Compound & Space group & Case & Functional & Remark & Result & measured \\
\hline
PtSe & - & two-dimensional (2D) nanosheet, using the PtTe cell parameters & rev-vdW-DF2 & - & lowest optical phonon at the zone centre (negative if imaginary) 97.24 cm⁻¹ & - \\
MgGe2O5 & No. 63 & - & SevenNet-0 (machine-learned potential) & - & bulk modulus 163 GPa & - \\
ZnS & No. 186 & +3.38% shear, axes [1-100] and [0001] & PBE+D3(BJ) & - & calculated band gap 2.22 eV & unstrained ZnS (phase not stated): band gap 3.68 eV (300 K, direct) \\
PbSi6C7 & No. 160 & - & PBEsol & doubtful: the gap is so narrow that the bands may be crossed or inverted & calculated smallest direct gap 0.805 eV & - \\
SrEr2Fe2O7 & No. 139 & - & PBE+U & - & volume 12.4 Å³/atom & - \\
ordered K0.4Na0.6Br & No. 139 & - & r²SCAN & - & static permittivity 8.1 & - \\
WMo2 & No. 69 & [010] axis strained uniaxially by -1% & EAM (force field) & - & energy relative to the unstrained cell 1.697 meV/atom; uniaxial stress, positive in tension -3.442 GPa & - \\
InGa2AlO6 & R3 & - & r2SCAN0 & - & calculated smallest direct gap 5.656 eV & - \\
Sr3HfTiO7 & No. 107 & under biaxial strain of +1.2% in the (001) plane & PBEsol & - & volume 13.9 Å³/atom & - \\
ordered Si0.125Ge0.875 & No. 215 & under biaxial strain of -1.6% in the (111) plane & LDA & - & calculated smallest direct gap 0.398 eV & - \\
ZnNS3 & No. 12 & - & PBE+D3(BJ) & doubtful & density of states within about 0.2 eV of the Fermi level 0.146 states/eV per atom & - \\
TaNb2P3 & No. 65 & - & MACE-MPA-0 (machine-learned potential) & - & bulk modulus 204 GPa & - \\
β-V2O5 & - & - & r2SCAN+rVV10 & - & lowest optical phonon at the zone centre (negative if imaginary) 101.2 cm⁻¹ & - \\
ordered In0.5Al0.5N & No. 156 & [0001] axis strained uniaxially by +3% & r²SCAN & - & mean electron mass 0.15 m_e & - \\
CuPt-ordered Ga0.5Al0.5As & - & - & PBEsol+D3(BJ) & - & calculated smallest direct gap 0.979 eV & - \\
ordered GaP0.2As0.8 & No. 160 & - & PBEsol & - & mean electron mass 0.04 m_e & - \\
tetragonal LaOF & - & [110] axis strained uniaxially by -1.2% & MACE-MPA-0 (machine-learned potential) & - & energy relative to the unstrained cell 1.234 meV/atom; uniaxial stress, positive in tension -2.004 GPa & - \\
Fe2PtNi & P3m1 & - & PBE & - & energy of formation 0.02 eV/atom & - \\
Nb3Mo3Co7 & R3m & -1% uniaxial strain along [0001] & PBEsol & - & density of states within about 0.4 eV of the Fermi level 1.149 states/eV per atom & - \\
In2Ga2N3As & No. 156 & under 2 GPa & r2SCAN+D3(BJ) & - & change in volume -2.782 % & - \\
Ni2InBi & No. 31 & [010] axis strained uniaxially by +2.4% & PBEsol & - & volume 17.1 Å³/atom & - \\
ordered In0.2Al0.8Sb & No. 8 & - & PBEsol & - & density 4.591 g/cm³; mean distance to the nearest neighbour 2.674 Å; lattice constant a 14.58 Å; lattice constant b 4.400 Å; lattice constant c 10.77 Å; β of the conventional cell 119.5 ° & - \\
Cu3N & No. 182 & - & PBEsol & - & volume 10.8 Å³/atom & Cu3N (Pm-3m): volume 13.87 Å³/atom (diffraction) \\
ordered Hf0.5Zr1.5Au3In3 & No. 121 & under biaxial strain of -2.4% in the (001) plane & r²SCAN & - & calculated band gap 0.00 eV & - \\
Hf4PtSi3 & Pm & - & PBE & - & density of states within about 0.2 eV of the Fermi level 0.578 states/eV per atom & - \\
ordered In0.25Ga0.25Al0.5P & No. 6 & - & PET-MAD-S 1.6 (machine-learned potential) & - & volume 21.7 Å³/atom & - \\
In3Au5O4 & No. 12 & under 5 GPa & PBE & - & density of states within about 0.4 eV of the Fermi level 0.237 states/eV per atom & - \\
TiSi & No. 65 & - & PBE & without LO-TO splitting & top optical phonon 352 cm-1 & - \\
ordered WTiSi1.5Ge0.5 & No. 25 & under biaxial strain of -1% in the (010) plane & PBE & - & density of states within about 0.2 eV of the Fermi level 0.382 states/eV per atom & - \\
Pt2MnGa & No. 225 & - & PBE & - & volume 15.0 Å³/atom & - \\
CoAgSi2 & Pmn21 & on the lattice of CoCuSi2 & revTPSS & - & density of states within about 0.2 eV of the Fermi level 0.337 states/eV per atom & - \\
ZrTi5N6 & No. 12 & under biaxial strain of +1% in the (001) plane & GFN1-xTB (tight binding) & - & energy relative to the unstrained cell 2.524 meV/atom; mean in-plane stress, positive in tension 3.930 GPa & - \\